DFT results

compound	symmetry	case	lab value	theory	remark	result
Rb2FBr	P4/mbm	+1% uniaxial strain along [100]	-	WC	-	energy difference ΔE with respect to the unstrained lattice 0.237 meV atom⁻¹; uniaxial normal stress (compression negative) 0.262 GPa
AlSc2N3	P-3m1	-	-	HSEsol	-	computed E_g (direct) 2.971 eV
Ta3Ni2Si	Fd-3m	at 2.5 GPa	-	PBE	doubtful: the average over energy may be far from the value at the Fermi level itself, and can even change the other way	density of electronic states g(E) within roughly 0.4 eV on either side of the Fermi level 0.833 states/eV per atom
ordered Sr0.25Ca0.75Si2	C222	-1.2% uniaxial strain along [010]	-	PBEsol	-	density of electronic states g(E) within roughly 0.4 eV on either side of the Fermi level 0.279 states/eV per atom; energy difference ΔE with respect to the unstrained lattice 1.376 meV atom⁻¹; uniaxial normal stress (compression negative) -1.736 GPa
MgHfAs2	R-3m	-	-	PBE	-	mean atomic volume 21.0 Å³/atom
Ni2In3	P-3m1	at 9 GPa	-	LDA	-	density of electronic states g(E) within roughly 0.2 eV on either side of the Fermi level 0.299 states/eV per atom
ordered PdSe0.5Te0.5	P-6m2	-	-	PBE	without LO-TO splitting	highest Γ-point phonon frequency 174 cm⁻¹
HfVO4	R-3m	-	-	PBEsol	-	density of electronic states g(E) within roughly 0.2 eV on either side of the Fermi level 0.501 states/eV per atom; spin polarisation of the electronic states near the Fermi level 100 %; largest single-site spin moment (m_max) 0.903 μB
Mo2SiGe3	Amm2	-	-	PBE	-	formation energy per atom -0.22 eV atom⁻¹
MgY4ScRh2	R-3m	-	-	PBE	-	computed E_gap 0.00 eV
Ba2TiSnO6	P4/mmm	+0.75% uniaxial strain along [100]	-	SevenNet-0 (machine-learned potential)	-	mean atomic volume 13.9 Å³/atom
CoFe	Cmmm	-	-	PET-OMat-S (machine-learned potential)	-	total energy with respect to the I41/amd structure -59.42 meV atom⁻¹
CoNiSi4	C2/m	+2% biaxial strain in the (001) plane	-	GFN1-xTB (tight binding)	-	energy difference ΔE with respect to the unstrained lattice 3.921 meV atom⁻¹; average in-plane stress (tensile positive) 2.170 GPa
ZrTiSb2Br2	-	sheet	-	PBE	-	work function 4.65 eV
MoSi2-type Hf2Cu	I4/mmm	-	-	SevenNet-l3i5 (machine-learned potential)	without LO-TO splitting	highest Γ-point phonon frequency 154 cm⁻¹
brucite (MgH2O2)	-	-	shear modulus = 33.4 GPa (Brillouin elastic constants), C11 = 156.7 GPa (brucite, trigonal, single crystal, 300 K, Brillouin scattering), C12 = 44.4 GPa (brucite (CdI2-type, trigonal), single crystal, 300 K, Brillouin spectroscopy)	r2SCAN+rVV10	-	orientationally averaged effective hole mass (harmonic average) 1.313 m_e; Hill-averaged shear modulus G_H 48.19 GPa; E_Hill 115.7 GPa; elastic stiffness constant C11 183.4 GPa; elastic stiffness constant C12 51.85 GPa
Fe2S2O9	Fdd2	-	-	PBE+U	-	largest single-site spin moment (m_max) 3.540 μB
cubic Na2S	-	-1.6% biaxial strain in the (001) plane	-	PET-OMat-S (machine-learned potential)	-	energy difference ΔE with respect to the unstrained lattice 1.998 meV atom⁻¹; average in-plane stress (tensile positive) -0.901 GPa
Ti3Mn3Sn2	P-6m2	-	-	SevenNet-l3i5 (machine-learned potential)	without LO-TO splitting	highest Γ-point phonon frequency 241 cm⁻¹
rokühnite (H4FeO2Cl2)	-	+1.5% biaxial strain in the (010) plane	H4FeO2Cl2 (C2/m): a = 7.352, b = 8.561, c = 3.637 Å (298 K, X-ray powder diffraction, on the paper's own axes); unstrained H4FeO2Cl2 (C2/m): density = 2.358 g/cm³	PBEsol	-	unit-cell edge length a 7.610 Å; b 8.274 Å; c-axis lattice parameter 3.505 Å; density ρ 2.487 g/cm³; average nearest-neighbor distance 1.360 Å; distance from chlorine to the closest atom in its first coordination shell 2.137 Å
L12 Ni3Ge	Pm-3m	-	-	WC	without LO-TO splitting	highest Γ-point phonon frequency 271 cm⁻¹
LaGe2TaO6	P4/mmm	-	-	LDA	-	density of electronic states g(E) within roughly 0.2 eV on either side of the Fermi level 0.305 states/eV per atom
Na5NiSO2	P4/mmm	-2% biaxial strain in the (100) plane	-	PBEsol	-	net spin moment 0.11 μ_B/atom
K3Cr2Co2O8	Pmmn	-	-	PBE+U	-	formation energy per atom -1.82 eV atom⁻¹
SiP2O7	P63/m	+1% biaxial strain in the (0001) plane	-	LDA	-	electron effective mass 0.70 m_e
BaCo2AsPO8	R3	-3% biaxial strain in the (0001) plane, other dimensions held	-	LDA	-	computed E_gap 0.00 eV
Pt4AgLiIn2	P4/mmm	-	-	PW91	-	density of electronic states g(E) within roughly 0.2 eV on either side of the Fermi level 0.266 states/eV per atom
ordered Al0.8Ga0.2N	R3m	+1.6% biaxial strain in the (0001) plane	-	PET-MAD-S 1.6 (machine-learned potential)	-	energy difference ΔE with respect to the unstrained lattice 7.790 meV atom⁻¹; average in-plane stress (tensile positive) 7.263 GPa
B8 BaO	-	-	BaO (phase not stated): electron mass = 0.59 m_e (600 K, Hall mobility)	vdW-DF	-	electron effective mass 0.56 m_e
Cs2AuInBr6	I4/mmm	-	-	PBE	-	mean atomic volume 38.0 Å³/atom
CrVS2Se2	P3m1	-	-	optB88-vdW	-	density of electronic states g(E) within roughly 0.2 eV on either side of the Fermi level 0.262 states/eV per atom; spin polarisation of the electronic states near the Fermi level -35.99 %; largest single-site spin moment (m_max) 0.942 μB
ordered ZrSn0.5Si0.5O4	Pmmm	on the lattice of Ge2SnSiO8	-	PBEsol	-	lowest zone-center optical phonon frequency (negative if imaginary) -206.1 cm⁻¹; ε_∞ (isotropic average) 4.430; long-wavelength index of refraction (isotropic average) 2.105